| crystal | symmetry | system | functional | volume per atom [Å^3/atom] | experiment |
|---|---|---|---|---|---|
| CoAl3 | C2/m, #12 | treated as non-magnetic | r²SCAN | 14.2 | - |
| Cu2Be2GeO5 | R-3m, #166 | - | r²SCAN | 11.0 | - |
| KMoO2 | R-3m, #166 | - | r2SCAN+U | 13.8 | - |
| ilmenite-type CaSnO3 | - | - | HSE | 13.3 | volume = 13.29 Å³/atom (diffraction) |